Computed values

Ga4BP5 (R3m)
functional: PET-OMat-S (machine-learned potential)
lowest optical phonon frequency at Γ (imaginary shown as negative): 60.05 cm⁻¹

γ-titanium aluminide
functional: PBEsol
lowest optical phonon frequency at Γ (imaginary shown as negative): 271.8 cm⁻¹

Ti2Ir (Fd-3m)
functional: SevenNet-l3i5 (machine-learned potential)
lowest optical phonon frequency at Γ (imaginary shown as negative): 45.52 cm⁻¹

La5TlSe4 (I4/m)
functional: PET-OMat-S (machine-learned potential)
lowest optical phonon frequency at Γ (imaginary shown as negative): 57.05 cm⁻¹

KCd2Hg2P3 (R-3m)
functional: PET-MAD-S 1.6 (machine-learned potential)
lowest optical phonon frequency at Γ (imaginary shown as negative): 29.49 cm⁻¹

6H-SiC (P63mc), started as P63mc
functional: r2SCAN
lowest optical phonon frequency at Γ (imaginary shown as negative): 147.0 cm⁻¹
⟨ε∞⟩: 6.607
directionally averaged long-wavelength refractive index: 2.571
signed birefringence (nε − nω): 0.039
expt.: electronic permittivity = 6.52 (6H), refractive index = 2.67 (α, 6H), size of the birefringence = 0.043 (6-layer polytype, at 589 nm, Thibault's sodium-light value)

RuIrCuZn (F-43m)
functional: PET-OMat-S (machine-learned potential)
lowest optical phonon frequency at Γ (imaginary shown as negative): 117.6 cm⁻¹

YCo2Mg3 (P6/mmm)
functional: PBEsol
lowest optical phonon frequency at Γ (imaginary shown as negative): 63.52 cm⁻¹

HgMg3STe3 (R3m)
functional: MACE-MPA-0 (machine-learned potential)
lowest optical phonon frequency at Γ (imaginary shown as negative): 25.11 cm⁻¹

PbCdSn2S4 (P2/m)
functional: PET-OMAD-S (machine-learned potential)
lowest optical phonon frequency at Γ (imaginary shown as negative): 42.08 cm⁻¹

Ta5CrMn6 (Immm)
functional: MACE-MPA-0 (machine-learned potential)
lowest optical phonon frequency at Γ (imaginary shown as negative): 97.42 cm⁻¹

PtCo2Pd (P3m1)
functional: PBEsol
lowest optical phonon frequency at Γ (imaginary shown as negative): 64.05 cm⁻¹

CuPtF6 (P-31c)
functional: SevenNet-0 (machine-learned potential)
lowest optical phonon frequency at Γ (imaginary shown as negative): 24.64 cm⁻¹

Ir4Co (R-3m)
functional: MACE-MPA-0 (machine-learned potential)
lowest optical phonon frequency at Γ (imaginary shown as negative): 68.95 cm⁻¹

In3BiO7 (Cmcm)
functional: SevenNet-0 (machine-learned potential)
lowest optical phonon frequency at Γ (imaginary shown as negative): -44.61 cm⁻¹

In3Al3Sb4As2 (P3m1)
functional: PET-OMat-S (machine-learned potential)
lowest optical phonon frequency at Γ (imaginary shown as negative): 25.71 cm⁻¹